Relaxed structures from a DFT study of interstitial Ni in InSb (F-43m)

They can include metastable forms and reference structures, such as a clean host or a free molecule. Learned potentials proposed many of the starting structures, and made any amorphous part.

A periodic cell (In27NiSb27, charge +2), relaxed in r2SCAN+rVV10:
55
Lattice="9.7811 0 -9.7811 0 9.7811 -9.7811 9.7811 9.7811 0" pbc="T T T"
Sb 14.695 14.598 -17.974
Sb 11.426 11.409 -17.914
Sb 17.919 17.87 -17.92
In 13.134 16.266 -16.356
In 9.841 13.089 -16.3
In 16.329 19.555 -16.326
Sb 11.406 8.14 -14.657
Sb 8.167 11.405 -14.685
Sb 14.706 11.363 -14.707
Sb 17.979 14.598 -14.696
Sb 11.431 14.735 -14.561
Sb 14.61 17.909 -14.609
Ni 13.763 15.556 -13.752
In 13.084 12.969 -13.081
In 16.359 16.261 -13.133
In 9.768 9.779 -13.039
Sb 11.411 4.889 -11.411
Sb 8.114 8.11 -11.423
Sb 14.659 8.137 -11.404
Sb 4.907 11.406 -11.422
Sb 11.409 11.4 -11.408
Sb 17.913 11.412 -11.425
Sb 8.148 14.66 -11.427
Sb 14.562 14.731 -11.423
Sb 11.353 17.989 -11.358
In 6.525 3.311 -9.833
In 9.785 6.532 -9.788
In 3.217 6.606 -9.75
In 6.524 9.786 -9.791
In 13.042 9.779 -9.766
In 9.797 13.078 -9.791
In 9.724 0.054 -9.723
Sb 8.157 4.883 -8.152
Sb 8.188 11.386 -8.183
Sb 14.686 11.404 -8.168
Sb 11.422 8.107 -8.119
Sb 4.91 8.155 -8.137
Sb 11.43 14.664 -8.148
In 3.291 3.264 -6.53
In 0.027 6.513 -6.511
In 6.527 6.512 -6.523
In 3.256 9.764 -6.518
In 9.798 9.782 -6.519
In 6.55 13.02 -6.546
Sb 4.894 4.886 -4.891
Sb 8.135 8.158 -4.907
Sb 11.427 11.407 -4.909
In 6.531 3.262 -3.284
In 3.266 6.521 -3.263
In 3.218 0.033 -3.215
In 0.04 3.24 -3.248
In 9.746 6.603 -3.217
In 6.516 9.766 -3.25
In 3.249 3.242 -0.035
In 6.513 6.51 -0.023

A periodic cell (In27NiSb27, charge +2, atomic moments summing to 1.4 μB), relaxed in r2SCAN+rVV10:
55
Lattice="9.7811 0 -9.7811 0 9.7811 -9.7811 9.7811 9.7811 0" pbc="T T T"
Sb 14.72 14.618 -17.983
Sb 11.438 11.424 -17.935
Sb 17.93 17.894 -17.932
In 13.132 16.291 -16.39
Sb 11.418 8.146 -14.674
Sb 8.184 11.429 -14.681
Sb 14.715 11.371 -14.726
Sb 17.971 14.632 -14.718
Sb 11.438 14.727 -14.597
Sb 14.642 17.953 -14.644
Ni 13.767 15.563 -13.801
In 6.609 6.524 -13.114
In 9.784 9.787 -13.052
In 13.089 12.946 -13.07
Sb 11.428 4.893 -11.431
Sb 8.155 8.145 -11.415
Sb 14.68 8.147 -11.419
Sb 4.918 11.407 -11.432
Sb 11.422 11.398 -11.415
Sb 17.927 11.431 -11.447
Sb 8.159 14.662 -11.429
Sb 14.598 14.736 -11.445
Sb 11.357 18 -11.362
In 6.551 3.313 -9.824
In 9.807 6.536 -9.797
In 3.214 6.599 -9.763
In 6.529 9.797 -9.787
In 13.066 9.786 -9.775
In 9.808 13.075 -9.798
In 9.721 0.066 -9.731
Sb 8.168 4.919 -8.162
Sb 4.91 8.156 -8.158
Sb 8.206 11.39 -8.19
Sb 14.692 11.435 -8.183
Sb 11.433 14.671 -8.158
Sb 11.43 8.138 -8.146
In 6.568 0.025 -6.561
In 6.564 13.016 -6.56
In 3.287 3.276 -6.533
In 9.821 3.299 -6.547
In 0.032 6.525 -6.527
In 6.524 6.534 -6.522
In 3.254 9.771 -6.534
In 9.804 9.789 -6.514
Sb 4.901 4.893 -4.9
Sb 8.159 8.153 -4.908
Sb 11.439 11.413 -4.912
In 0.036 3.264 -3.271
In 6.532 3.274 -3.284
In 3.278 6.535 -3.272
In 6.53 9.776 -3.262
In 3.221 0.028 -3.215
In 9.761 6.591 -3.209
In 3.265 3.255 -0.041
In 6.531 6.522 -0.03

A periodic cell (In27NiSb27, charge +4), relaxed in r2SCAN+rVV10 with forces of up to 0.17 eV/Å left:
55
Lattice="9.7811 0 -9.7811 0 9.7811 -9.7811 9.7811 9.7811 0" pbc="T T T"
Sb 14.691 14.613 -17.974
Sb 11.446 11.461 -17.879
Sb 17.923 17.928 -17.928
In 9.856 13.18 -16.228
Sb 11.409 8.117 -14.676
Sb 14.714 11.324 -14.72
Sb 17.963 14.615 -14.707
Sb 14.672 17.817 -14.683
Sb 8.201 11.46 -14.635
Sb 11.641 14.814 -14.447
In 9.778 9.748 -13.067
In 6.661 6.523 -13.043
In 13.046 12.813 -13.049
Ni 13.042 16.628 -12.997
In 13.04 19.522 -13.033
Sb 14.466 14.79 -11.637
Sb 11.419 4.872 -11.432
Sb 14.67 8.113 -11.416
Sb 8.17 8.156 -11.377
Sb 4.891 11.342 -11.411
Sb 11.371 11.329 -11.378
Sb 17.881 11.445 -11.447
Sb 8.126 14.621 -11.391
Sb 11.37 17.848 -11.387
In 6.473 3.369 -9.809
In 9.789 6.486 -9.8
In 13.059 9.744 -9.788
In 6.545 9.797 -9.758
In 9.79 13.04 -9.785
In 9.723 0.147 -9.702
In 3.267 6.534 -9.669
Sb 11.371 8.148 -8.178
Sb 14.631 11.435 -8.192
Sb 8.156 4.889 -8.144
Sb 4.927 8.155 -8.137
Sb 8.161 11.419 -8.148
Sb 11.401 14.624 -8.132
In 13.047 6.527 -6.662
In 6.581 0.135 -6.556
In 3.26 3.245 -6.478
In 0.005 6.53 -6.527
In 6.505 6.49 -6.51
In 3.237 9.745 -6.525
In 9.767 9.785 -6.536
In 6.514 13.037 -6.526
Sb 4.88 4.87 -4.88
Sb 8.131 8.148 -4.928
Sb 11.411 11.342 -4.889
In 0.033 3.244 -3.261
In 6.483 3.248 -3.253
In 3.26 6.519 -3.266
In 9.661 6.531 -3.258
In 6.52 9.744 -3.242
In 3.257 3.244 -0.05
In 6.524 6.529 -0.004

A periodic cell (In27NiSb27, charge +4, atomic moments summing to 2.5 μB), relaxed in r2SCAN+rVV10 with forces of up to 0.29 eV/Å left:
55
Lattice="9.7811 0 -9.7811 0 9.7811 -9.7811 9.7811 9.7811 0" pbc="T T T"
Sb 11.452 11.438 -17.997
Sb 14.718 14.724 -18.042
Sb 17.964 17.955 -17.973
In 13.048 9.841 -16.337
In 9.88 13.081 -16.332
In 16.269 13.191 -16.287
In 13.168 16.334 -16.334
Sb 11.452 8.181 -14.693
Sb 8.205 11.468 -14.706
Sb 18.026 14.718 -14.731
Sb 14.72 18.033 -14.737
Sb 14.615 11.516 -14.6
Sb 11.603 14.621 -14.622
Ni 14.119 13.985 -14.111
In 16.312 16.327 -13.183
In 9.663 9.68 -13.115
In 16.349 9.834 -13.031
In 9.874 16.32 -13.039
In 12.608 12.715 -12.601
Sb 14.622 14.616 -11.594
Sb 11.442 4.918 -11.453
Sb 14.684 8.185 -11.45
Sb 11.462 17.99 -11.455
Sb 8.077 8.084 -11.406
Sb 4.938 11.432 -11.449
Sb 17.992 11.443 -11.444
Sb 8.214 14.671 -11.447
Sb 11.085 11.068 -11.092
In 16.336 13.076 -9.856
In 13.051 16.326 -9.854
In 9.803 6.53 -9.803
In 6.506 9.799 -9.778
In 13.112 9.68 -9.663
In 9.641 13.067 -9.641
Sb 8.173 4.896 -8.169
Sb 4.889 8.143 -8.163
Sb 14.694 11.464 -8.199
Sb 11.445 14.669 -8.213
Sb 11.384 8.098 -8.085
Sb 8.039 11.393 -8.042
In 6.593 0.092 -6.586
In 0.087 6.586 -6.592
In 3.28 3.302 -6.542
In 6.551 6.547 -6.538
In 9.774 9.8 -6.497
Sb 4.915 4.901 -4.92
Sb 8.169 8.137 -4.877
Sb 11.434 11.434 -4.932
In 3.296 0.073 -3.295
In 0.046 3.299 -3.29
In 6.555 3.306 -3.282
In 3.293 6.55 -3.289
In 3.291 3.294 -0.055
In 6.595 6.587 -0.097
In 0.03 0.023 -0.024

A periodic cell (In27NiSb27), relaxed in r2SCAN+rVV10 with forces of up to 0.11 eV/Å left:
55
Lattice="9.7811 0 -9.7811 0 9.7811 -9.7811 9.7811 9.7811 0" pbc="T T T"
Sb 14.697 14.635 -17.97
Sb 11.427 11.422 -17.921
Sb 17.919 17.899 -17.92
In 9.83 13.067 -16.279
In 13.094 16.246 -16.333
In 16.292 19.511 -16.285
Sb 11.41 8.154 -14.661
Sb 8.16 11.402 -14.691
Sb 14.706 11.379 -14.706
Sb 17.972 14.635 -14.7
Sb 11.427 14.746 -14.592
Sb 14.61 17.92 -14.611
Ni 13.772 15.578 -13.759
In 6.532 13.027 -13.064
In 13.102 13.006 -13.093
In 16.334 16.241 -13.093
In 9.775 9.786 -13.031
Sb 11.408 4.898 -11.408
Sb 8.126 8.127 -11.44
Sb 14.665 8.156 -11.408
Sb 4.905 11.409 -11.42
Sb 11.437 11.431 -11.438
Sb 17.92 11.424 -11.43
Sb 8.146 14.659 -11.419
Sb 14.6 14.741 -11.416
Sb 11.363 17.977 -11.363
In 9.771 6.533 -9.777
In 6.528 9.771 -9.792
In 13.032 9.787 -9.774
In 9.8 13.045 -9.795
In 16.287 13.065 -9.82
In 9.734 0.039 -9.734
In 3.218 6.572 -9.749
Sb 8.161 4.877 -8.156
Sb 8.178 11.395 -8.174
Sb 14.693 11.398 -8.157
Sb 11.436 8.123 -8.133
Sb 4.906 8.153 -8.145
Sb 11.422 14.661 -8.145
In 3.288 3.245 -6.531
In 0.027 6.513 -6.518
In 6.529 6.499 -6.527
In 3.26 9.763 -6.522
In 9.799 9.766 -6.526
In 6.543 13.026 -6.541
Sb 4.891 4.888 -4.891
Sb 8.145 8.153 -4.907
Sb 11.421 11.409 -4.906
In 0.028 3.248 -3.261
In 3.265 6.517 -3.258
In 6.525 9.764 -3.26
In 3.219 0.016 -3.218
In 9.75 6.57 -3.217
In 3.26 3.247 -0.024
In 6.521 6.509 -0.022

A periodic cell (In27NiSb27, charge +1, atomic moments summing to 0.8 μB), relaxed in r2SCAN+rVV10:
55
Lattice="9.7811 0 -9.7811 0 9.7811 -9.7811 9.7811 9.7811 0" pbc="T T T"
Sb 14.699 14.613 -17.969
Sb 11.431 11.414 -17.921
Sb 17.919 17.881 -17.918
In 13.117 16.272 -16.363
In 6.55 9.781 -16.325
In 9.823 13.067 -16.309
Sb 11.409 8.141 -14.662
Sb 8.169 11.415 -14.675
Sb 14.704 11.37 -14.705
Sb 17.969 14.612 -14.699
Sb 11.428 14.726 -14.579
Sb 14.627 17.929 -14.625
Ni 13.764 15.566 -13.754
In 13.074 12.951 -13.069
In 16.364 16.265 -13.113
In 9.773 9.77 -13.043
Sb 11.414 4.89 -11.414
Sb 8.13 8.126 -11.419
Sb 14.662 8.142 -11.407
Sb 4.907 11.408 -11.422
Sb 11.407 11.399 -11.409
Sb 17.919 11.419 -11.433
Sb 8.149 14.664 -11.425
Sb 14.58 14.722 -11.42
Sb 11.353 17.994 -11.355
In 6.537 3.289 -9.814
In 9.789 6.524 -9.789
In 6.521 9.778 -9.789
In 13.044 9.773 -9.771
In 9.794 13.066 -9.792
In 9.718 0.049 -9.72
In 3.213 6.592 -9.749
Sb 8.159 4.902 -8.152
Sb 8.188 11.386 -8.184
Sb 14.678 11.414 -8.168
Sb 11.418 8.127 -8.133
Sb 4.905 8.158 -8.142
Sb 11.426 14.664 -8.149
In 3.284 3.262 -6.525
In 0.025 6.507 -6.514
In 6.522 6.515 -6.518
In 3.253 9.76 -6.518
In 9.793 9.777 -6.516
In 6.552 13.007 -6.55
Sb 4.892 4.892 -4.891
Sb 8.142 8.158 -4.902
Sb 11.428 11.407 -4.906
In 0.036 3.241 -3.256
In 6.526 3.261 -3.278
In 3.264 6.516 -3.262
In 3.22 0.022 -3.214
In 9.751 6.589 -3.212
In 6.518 9.761 -3.25
In 3.255 3.242 -0.031
In 6.516 6.508 -0.021

A periodic cell (In27NiSb27, charge +3, atomic moments summing to 0.9 μB), relaxed in r2SCAN+rVV10:
55
Lattice="9.7811 0 -9.7811 0 9.7811 -9.7811 9.7811 9.7811 0" pbc="T T T"
Sb 14.695 14.612 -17.964
Sb 11.443 11.454 -17.876
Sb 17.924 17.922 -17.929
Sb 11.41 8.114 -14.676
Sb 14.689 11.346 -14.698
Sb 17.962 14.611 -14.705
Sb 14.705 17.877 -14.709
Sb 8.202 11.453 -14.637
Sb 11.537 14.774 -14.549
In 6.625 6.516 -13.082
In 9.78 9.751 -13.058
In 13.043 12.905 -13.043
Ni 13.052 16.581 -12.988
In 13.045 19.527 -13.036
Sb 14.561 14.74 -11.534
Sb 11.414 4.866 -11.422
Sb 8.154 8.137 -11.403
Sb 14.673 8.114 -11.418
Sb 11.392 11.345 -11.396
Sb 4.884 11.351 -11.418
Sb 17.884 11.44 -11.438
Sb 8.126 14.612 -11.39
Sb 11.35 17.898 -11.369
In 6.507 3.359 -9.785
In 9.793 6.513 -9.802
In 6.529 9.781 -9.778
In 13.058 9.751 -9.785
In 9.785 13.018 -9.786
In 9.718 0.155 -9.692
In 3.22 6.528 -9.698
Sb 4.9 8.138 -8.156
Sb 11.395 8.138 -8.166
Sb 8.153 11.387 -8.154
Sb 14.643 11.435 -8.195
Sb 8.166 4.912 -8.136
Sb 11.389 14.617 -8.137
In 6.591 0.145 -6.564
In 13.088 6.535 -6.628
In 3.252 3.25 -6.494
In 9.833 3.371 -6.466
In 0.002 6.525 -6.528
In 6.5 6.516 -6.511
In 3.246 9.749 -6.526
In 9.779 9.778 -6.528
In 6.519 13.02 -6.524
Sb 4.881 4.867 -4.89
Sb 8.139 8.14 -4.912
Sb 11.419 11.346 -4.886
In 0.029 3.245 -3.267
In 6.487 3.254 -3.257
In 3.26 6.512 -3.263
In 9.679 6.536 -3.219
In 6.521 9.756 -3.25
In 3.262 3.251 -0.034
In 6.523 6.526 -0.003

A periodic cell (In27NiSb27, charge +2, atomic moments summing to 1.4 μB), relaxed in r2SCAN+rVV10:
55
Lattice="9.7811 0 -9.7811 0 9.7811 -9.7811 9.7811 9.7811 0" pbc="T T T"
In 13.047 13.018 -19.527
In 16.294 16.307 -19.543
Sb 11.416 11.383 -17.918
Sb 14.686 14.647 -17.927
Sb 17.934 17.919 -17.924
In 9.784 6.516 -16.277
In 9.801 13.014 -16.288
In 16.29 13.027 -16.276
In 6.602 9.803 -16.242
Sb 14.596 17.905 -14.756
Sb 11.421 8.13 -14.664
Sb 14.663 11.392 -14.664
Sb 11.407 14.645 -14.657
Sb 17.917 14.663 -14.666
Sb 8.184 11.42 -14.61
In 9.773 3.29 -12.987
In 6.52 6.54 -13.002
In 13.049 6.532 -13.025
In 9.809 9.755 -13.027
In 16.297 9.785 -13.038
In 3.331 9.854 -12.963
In 13.045 13.024 -13.042
In 6.582 13.077 -12.989
Sb 11.451 4.864 -11.397
Sb 14.683 8.143 -11.402
Sb 8.152 8.152 -11.398
Sb 4.963 11.443 -11.358
Sb 11.403 11.411 -11.408
Sb 17.916 11.389 -11.389
Sb 8.202 14.715 -11.371
Sb 14.646 14.651 -11.399
Sb 11.436 17.946 -11.421
In 3.266 6.53 -9.766
In 9.736 6.45 -9.811
In 12.983 9.725 -9.818
In 0.008 9.785 -9.775
In 9.792 13.037 -9.763
In 6.525 3.278 -9.744
In 6.535 9.76 -9.74
Sb 11.361 8.091 -8.192
Sb 8.146 4.86 -8.1
Sb 4.892 8.135 -8.133
Sb 14.598 11.32 -8.125
Sb 8.142 11.423 -8.144
Sb 11.418 14.657 -8.135
In 12.979 6.457 -6.58
In 9.741 9.734 -6.578
In 3.309 3.343 -6.455
In 6.533 6.539 -6.503
In 3.265 9.767 -6.509
Ni 13.68 10.446 -5.803
Sb 8.156 8.153 -4.872
Sb 11.39 11.356 -4.948
Sb 4.946 4.909 -4.83
In 9.811 6.543 -3.267

A periodic cell (In27NiSb27, charge +2, atomic moments summing to 1.5 μB), relaxed in r2SCAN+rVV10:
55
Lattice="9.7811 0 -9.7811 0 9.7811 -9.7811 9.7811 9.7811 0" pbc="T T T"
Sb 11.464 11.333 -17.998
Sb 14.677 14.608 -17.956
Sb 17.981 17.826 -17.993
In 9.892 12.993 -16.368
In 13.045 16.242 -16.336
In 16.326 19.381 -16.344
Sb 8.031 11.476 -14.847
Sb 11.315 8.189 -14.714
Sb 14.679 11.357 -14.703
Sb 11.424 14.626 -14.689
Sb 17.941 14.598 -14.698
Sb 14.674 17.836 -14.689
In 9.676 9.862 -13.074
In 13.049 12.99 -13.078
In 16.318 16.229 -13.066
In 9.797 16.26 -13.057
In 13.064 19.503 -13.07
In 6.497 13.047 -13.002
In 12.865 6.697 -12.908
Sb 8.103 8.137 -11.451
Sb 17.989 11.308 -11.495
Sb 14.666 14.615 -11.45
Sb 11.348 4.86 -11.383
Sb 14.682 8.177 -11.361
Sb 4.892 11.345 -11.435
Sb 11.391 11.393 -11.443
Sb 8.18 14.631 -11.418
Sb 11.44 17.865 -11.439
In 16.351 12.971 -9.938
In 9.74 6.57 -9.773
In 6.497 9.739 -9.766
In 9.781 13 -9.773
In 6.504 16.243 -9.808
In 13.053 16.247 -9.8
In 9.808 19.504 -9.813
In 13.019 9.839 -9.745
Sb 8.109 4.746 -8.155
Sb 4.89 8.061 -8.153
Sb 8.151 11.352 -8.168
Sb 11.441 14.609 -8.168
Sb 11.42 8.128 -8.133
Sb 14.805 11.424 -8.11
In 3.28 3.256 -6.497
In 6.498 6.45 -6.505
In 3.278 9.732 -6.537
In 9.764 9.748 -6.52
In 6.526 12.995 -6.547
In 9.798 16.222 -6.53
Ni 6.237 3.541 -6.447
Sb 8.152 8.065 -4.91
Sb 11.447 11.344 -4.918
Sb 4.789 4.935 -4.759
In 6.514 9.724 -3.309
In 9.819 13.001 -3.307
In 3.276 3.239 -0.047

A periodic cell (In27NiSb27), relaxed in r2SCAN+rVV10:
55
Lattice="9.7811 0 -9.7811 0 9.7811 -9.7811 9.7811 9.7811 0" pbc="T T T"
Sb 11.442 11.386 -17.928
Sb 14.713 14.636 -17.928
Sb 17.98 17.896 -17.934
In 13.088 16.249 -16.277
Sb 7.778 11.747 -15.071
Sb 14.733 11.396 -14.671
Sb 11.436 14.626 -14.665
Sb 17.985 14.655 -14.668
Sb 14.71 17.895 -14.658
Sb 11.317 8.307 -14.599
In 9.364 10.235 -13.483
In 3.296 9.773 -13.054
In 9.808 16.278 -13.05
In 6.619 6.521 -13.016
In 12.937 6.616 -12.997
In 13.066 12.97 -13.033
Ni 10.766 8.843 -12.115
Sb 8.29 8.271 -11.535
Sb 11.326 11.3 -11.543
Sb 14.679 14.677 -11.454
Sb 11.45 4.834 -11.397
Sb 14.739 8.097 -11.411
Sb 4.943 11.381 -11.421
Sb 17.952 11.395 -11.417
Sb 8.192 14.624 -11.427
Sb 11.429 17.927 -11.43
In 9.845 6.578 -9.876
In 12.967 9.672 -9.897
In 0.02 9.774 -9.785
In 6.61 9.755 -9.8
In 3.315 12.99 -9.772
In 9.829 12.968 -9.803
In 16.29 13.029 -9.818
In 6.583 16.247 -9.774
In 13.059 16.292 -9.801
Sb 8.127 4.982 -8.278
Sb 14.569 11.387 -8.286
Sb 4.899 8.165 -8.189
Sb 11.407 14.674 -8.187
Sb 11.45 8.094 -8.125
Sb 8.194 11.388 -8.14
In 9.814 3.392 -6.681
In 16.174 9.7 -6.686
In 13.037 13.031 -6.564
In 0.073 6.527 -6.468
In 6.511 6.537 -6.542
In 9.82 9.748 -6.522
In 3.298 9.77 -6.486
In 6.576 13.03 -6.516
Sb 4.758 5.002 -4.93
Sb 8.179 8.121 -4.904
Sb 11.442 11.39 -4.904
In 0.035 3.231 -3.262
In 6.379 3.41 -3.268
In 6.561 9.748 -3.262

A periodic cell (In27NiSb27), relaxed in r2SCAN+rVV10 with forces of up to 0.16 eV/Å left:
55
Lattice="9.7811 0 -9.7811 0 9.7811 -9.7811 9.7811 9.7811 0" pbc="T T T"
Sb 11.45 11.42 -17.934
Sb 14.695 14.739 -17.857
Sb 17.979 17.911 -17.943
In 9.763 6.507 -16.25
In 6.691 9.824 -16.296
In 13.212 16.502 -16.188
Sb 11.467 8.117 -14.688
Sb 14.676 11.386 -14.652
Sb 8.237 11.648 -14.691
Sb 17.956 14.576 -14.653
Sb 11.523 14.767 -14.652
Sb 14.932 17.993 -14.381
Ni 7.36 9.463 -13.834
In 9.82 9.787 -13.164
In 12.963 12.946 -13.045
In 6.509 13.058 -12.989
In 9.798 16.301 -13.03
In 3.301 9.777 -12.94
In 16.222 15.944 -12.937
Sb 7.902 8.191 -11.627
Sb 11.375 4.956 -11.388
Sb 14.683 8.15 -11.382
Sb 11.35 11.337 -11.388
Sb 17.946 11.394 -11.375
Sb 8.172 14.676 -11.392
Sb 11.435 17.898 -11.373
Sb 4.859 11.491 -11.339
Sb 14.561 14.456 -11.272
In 9.717 6.72 -9.898
In 0.04 9.772 -9.77
In 6.467 9.776 -9.79
In 9.765 13.017 -9.758
In 6.542 16.295 -9.766
In 6.559 3.181 -9.664
In 13.031 3.375 -9.724
In 13.05 9.777 -9.748
In 13.019 16.246 -9.719
Sb 8.175 4.983 -8.216
Sb 8.136 11.368 -8.153
Sb 4.896 8.114 -8.142
Sb 11.431 8.143 -8.123
Sb 14.684 11.347 -8.056
Sb 11.385 14.625 -8.089
In 9.925 3.432 -6.617
In 3.272 3.237 -6.464
In 6.544 6.514 -6.497
In 3.291 9.767 -6.53
In 9.803 9.787 -6.506
In 6.514 13.002 -6.527
Sb 4.906 4.891 -4.871
Sb 8.168 8.156 -4.874
Sb 11.448 11.365 -4.838
In 0.051 3.221 -3.21
In 3.287 6.51 -3.234
In 6.535 9.767 -3.231

A periodic cell (In27NiSb27, charge +2, atomic moments summing to 1.5 μB), relaxed in r2SCAN+rVV10:
55
Lattice="9.7811 0 -9.7811 0 9.7811 -9.7811 9.7811 9.7811 0" pbc="T T T"
Sb 14.695 14.618 -17.966
Sb 11.443 11.461 -17.879
Sb 17.922 17.926 -17.927
Sb 11.41 8.122 -14.676
Sb 14.687 11.355 -14.697
Sb 17.969 14.613 -14.708
Sb 14.708 17.878 -14.707
Sb 8.199 11.453 -14.635
Sb 11.523 14.768 -14.568
In 6.632 6.506 -13.084
In 9.784 9.746 -13.054
In 13.046 12.912 -13.043
Ni 13.035 16.586 -12.988
In 13.043 19.517 -13.032
Sb 14.575 14.745 -11.53
Sb 11.413 4.872 -11.422
Sb 8.155 8.143 -11.402
Sb 14.671 8.119 -11.421
Sb 4.883 11.356 -11.421
Sb 11.397 11.355 -11.398
Sb 17.881 11.447 -11.439
Sb 8.127 14.619 -11.392
Sb 11.341 17.908 -11.358
In 6.512 3.349 -9.776
In 9.797 6.512 -9.8
In 13.059 9.747 -9.787
In 6.528 9.776 -9.779
In 9.784 13.014 -9.786
In 9.712 0.153 -9.688
In 3.221 6.52 -9.702
Sb 4.898 8.144 -8.158
Sb 11.399 8.145 -8.165
Sb 8.153 11.391 -8.153
Sb 14.643 11.44 -8.192
Sb 8.164 4.924 -8.136
Sb 11.393 14.618 -8.136
In 6.586 0.136 -6.56
In 13.089 6.528 -6.626
In 3.253 3.243 -6.491
In 9.82 3.354 -6.474
In 6.499 6.517 -6.51
In 3.246 9.746 -6.526
In 9.78 9.773 -6.527
In 6.519 13.016 -6.524
In 9.787 16.3 -6.531
Sb 4.883 4.874 -4.892
Sb 8.143 8.146 -4.908
Sb 11.421 11.348 -4.882
In 0.031 3.237 -3.266
In 6.487 3.249 -3.259
In 3.259 6.505 -3.265
In 6.519 9.75 -3.251
In 9.687 6.529 -3.22
In 3.263 3.246 -0.036
In 6.523 6.521 -0.005

A periodic cell (In64NiSb64, charge +1, atomic moments summing to 0.8 μB), relaxed in r2SCAN+rVV10:
129
Lattice="-13.0415 0 13.0415 0 13.0415 13.0415 -13.0415 13.0415 0" pbc="T T T"
In -0.046 0.049 0.045
In -3.279 3.278 0.011
In -9.836 9.845 0.04
In -3.28 0.007 3.278
In -6.525 3.275 3.255
In -0.013 3.277 3.276
In -9.778 6.532 3.265
In -3.263 6.528 3.265
In -13.049 9.791 3.271
In -6.527 9.788 3.271
In -9.794 13.05 3.274
Sb -4.898 4.9 4.896
Sb -8.154 8.16 4.896
Sb -11.415 11.412 4.899
Sb -14.677 14.672 4.9
In -9.78 3.271 6.524
In -3.256 3.276 6.522
In -13.028 6.518 6.518
In -6.526 6.531 6.525
In -16.277 9.769 6.516
In -9.783 9.784 6.526
In -3.27 9.788 6.526
In -13.049 13.037 6.524
In -6.522 13.035 6.522
In -9.785 16.273 6.513
Sb -11.408 8.15 8.149
Sb -8.153 4.899 8.152
Sb -4.896 8.16 8.152
Sb -14.672 11.403 8.156
Sb -8.151 11.411 8.151
Sb -17.936 14.669 8.164
Sb -11.415 14.661 8.153
Sb -14.652 17.961 8.156
In -9.826 0.04 9.825
In -13.043 3.266 9.789
In -6.526 3.272 9.78
In -16.267 6.504 9.783
In -9.781 6.525 9.781
In -3.266 6.533 9.777
In -13.032 9.779 9.778
In -6.525 9.784 9.782
In -0.041 9.844 9.833
In -16.309 13.023 9.782
In -9.78 13.035 9.78
In -3.274 13.05 9.793
In -13.044 16.296 9.772
In -6.514 16.275 9.784
In -9.759 19.477 9.754
Sb -11.412 4.897 11.41
Sb -14.663 8.155 11.408
Sb -8.149 8.151 11.407
Sb -17.959 11.392 11.414
Sb -11.408 11.409 11.409
Sb -4.9 11.414 11.415
Sb -21.191 14.687 11.417
Sb -14.677 14.666 11.409
Sb -8.155 14.664 11.414
Sb -17.924 17.932 11.405
Sb -11.421 17.932 11.422
Sb -14.688 21.199 11.419
In -9.791 3.267 13.043
In -19.547 6.544 13.01
In -13.043 6.521 13.04
In -6.518 6.52 13.028
In -16.293 9.781 13.036
In -9.778 9.779 13.032
In -3.272 9.792 13.048
In -19.577 13.045 13.041
In -13.033 13.041 13.034
In -6.527 13.039 13.047
In -16.299 16.303 13.036
In -9.773 16.297 13.045
In -13.045 19.586 13.044
Sb -14.676 4.901 14.675
Sb -17.937 8.171 14.671
Sb -11.411 8.154 14.661
Sb -21.194 11.427 14.689
Sb -14.666 11.417 14.665
Sb -8.157 11.405 14.671
Sb -24.458 14.694 14.694
Sb -17.924 14.664 14.66
Sb -11.408 14.667 14.677
Sb -4.9 14.673 14.676
Sb -21.181 17.925 14.657
Sb -14.66 17.929 14.661
Sb -8.156 17.96 14.654
Sb -17.926 21.179 14.663
Sb -11.419 21.198 14.687
Sb -14.692 24.458 14.693
In -9.784 6.505 16.265
In -13.036 9.781 16.293
In -6.519 9.77 16.275
In -16.296 13.04 16.297
In -9.783 13.025 16.307
In -19.56 16.291 16.288
In -13.035 16.302 16.299
In -16.292 19.557 16.291
Sb -14.669 8.171 17.938
Sb -17.928 11.419 17.929
Sb -21.182 14.666 17.928
Sb -14.66 14.665 17.925
Sb -8.164 14.67 17.934
Sb -24.429 17.936 17.935
Sb -17.913 17.91 17.913
Sb -11.405 17.932 17.924
Sb -21.167 21.15 17.896
Sb -14.663 21.178 17.926
Sb -17.936 24.413 17.936
Sb -11.412 11.395 17.957
In -13.005 6.544 19.544
In -6.495 13.04 19.533
In -19.546 19.534 19.542
In -22.756 22.801 19.504
In -13.041 13.045 19.575
In -16.289 16.29 19.559
Sb -14.689 11.428 21.194
Sb -17.928 14.667 21.182
Sb -11.416 14.687 21.19
Sb -21.166 17.889 21.165
Sb -14.657 17.924 21.18
Sb -17.896 21.147 21.164
Sb -21.239 24.468 21.244
Sb -24.448 21.248 21.28
Ni -22.112 22.101 22.119
In -19.504 22.798 22.753
Sb -17.937 17.939 24.43
Sb -21.28 21.248 24.45
Sb -14.694 14.695 24.458
Sb -24.497 24.508 24.495
